{"compound": "Zr3Al", "system": "(111) film, about 8 Å thick, with Cd for the outermost Al", "method": "PBE+rVV10L", "work function φ [eV]": 4.14}
{"compound": "tantalum diselenide", "system": "neutral vacancy on the Se sublattice (V_Se) in a sheet, 36-atom simulation cell", "method": "r²SCAN", "remark": "doubtful", "work function φ [eV]": 4.97}
{"compound": "NbSnS2Se2", "space_group": "Cm", "system": "sheet, 1 layer", "method": "LDA", "remark": "doubtful", "work function φ [eV]": 5.64}
{"compound": "Au2PbP2", "space_group": "Cmcm", "system": "(110) surface, 6.4 Å film", "method": "GGA-PBE", "work function φ [eV]": 4.58}
{"compound": "6R-tantalum disulfide", "system": "atomically thin sheet, 4L", "method": "GGA-PBEsol", "remark": "doubtful", "work function φ [eV]": 5.94, "experimental value": "TaS2 (P63/mmc): work function = 5.6 eV"}
{"compound": "TiNiAl4", "space_group": "Amm2", "system": "(010) face, 7.8 Å slab", "method": "rSCAN", "work function φ [eV]": 4.35}
{"compound": "NbMoS4", "space_group": "C2/m", "system": "sheet, 2 layers", "method": "r2SCAN+rVV10", "work function φ [eV]": 6.24}
{"compound": "clinocervantite (antimony tetroxide)", "system": "(001) face, 9.1 Å slab", "method": "r²SCAN", "work function φ [eV]": 6.60}
{"compound": "C54 titanium disilicide", "system": "(001) face, 6.4 Å slab", "method": "GGA-PBE", "work function φ [eV]": 3.83, "experimental value": "TiSi2 (Fddd): work function = 4 eV"}
{"compound": "TiPtSi2", "system": "(010) surface slab, roughly 11 angstroms thick, using the ordered phase's crystallographic axes, outermost silicon atoms replaced by aluminum", "method": "GGA-PBE", "work function φ [eV]": 4.06}
{"compound": "aluminum arsenide", "system": "(11-20) surface slab, roughly 9 Å in thickness, outermost As sites occupied by N", "method": "GGA-PBE", "work function φ [eV]": 5.78}
{"compound": "NbW2", "space_group": "I4/mmm", "system": "(001) face, 14.5 Å slab", "method": "GGA-PBE", "work function φ [eV]": 4.10}
{"compound": "MoGeSi", "space_group": "I4mm", "system": "(110) face, 9.3 Å slab", "method": "GGA-PBE", "work function φ [eV]": 4.24}
{"compound": "PdCoO2 delafossite", "system": "(11-20) face, 4.3 Å slab", "method": "GGA-PBEsol", "work function φ [eV]": 4.68, "experimental value": "PdCoO2 (R-3m): work function = 7.8 eV (single crystal, (0001) face, scanning tunnelling microscopy)"}
{"compound": "NiW", "system": "(110) surface slab, around 9 Å in thickness", "method": "r²SCAN", "work function φ [eV]": 4.40}
{"compound": "TiRuNiAl", "space_group": "P4mm", "system": "(110) face, 6.4 Å slab", "method": "GGA-PBEsol", "work function φ [eV]": 4.65}
{"compound": "CuZn", "space_group": "R-3m", "system": "(11-20) face, 7.9 Å slab", "method": "GGA-PBEsol", "work function φ [eV]": 4.21}
{"compound": "Ru2Pt2NiAl5", "space_group": "P4mm", "system": "(110) face, 8.7 Å slab", "method": "r²SCAN", "work function φ [eV]": 4.84}
{"compound": "Bi3SbTe6", "system": "neutral vacancy on the Bi sublattice (V_Bi) (site 1 of 3) in a sheet, 20-atom simulation cell", "method": "LDA", "remark": "doubtful", "work function φ [eV]": 4.85}
{"compound": "Ni2MnGa", "space_group": "I4/mmm", "system": "(100) face, 5.6 Å slab", "method": "vdW-DF-C09", "work function φ [eV]": 4.32}
{"compound": "TaNb", "system": "(100) film, about 10 Å thick ({100} on the underlying cubic axes), with Hf for the outermost Nb", "method": "r²SCAN", "work function φ [eV]": 3.61}
{"compound": "Ti2NbN3", "space_group": "P-3m1", "system": "(10-10) surface, 10.4 Å film", "method": "GGA-PBEsol", "work function φ [eV]": 3.95}
{"compound": "marcasite chromium diantimonide", "system": "(001) face, 4.7 Å slab", "method": "GGA-PBE", "work function φ [eV]": 3.90}
{"compound": "cubic niobium carbide", "system": "(001) face, 17.7 Å slab", "method": "GGA-PBE", "work function φ [eV]": 3.60, "experimental value": "NbC (Fm-3m): work function = 3.8 eV"}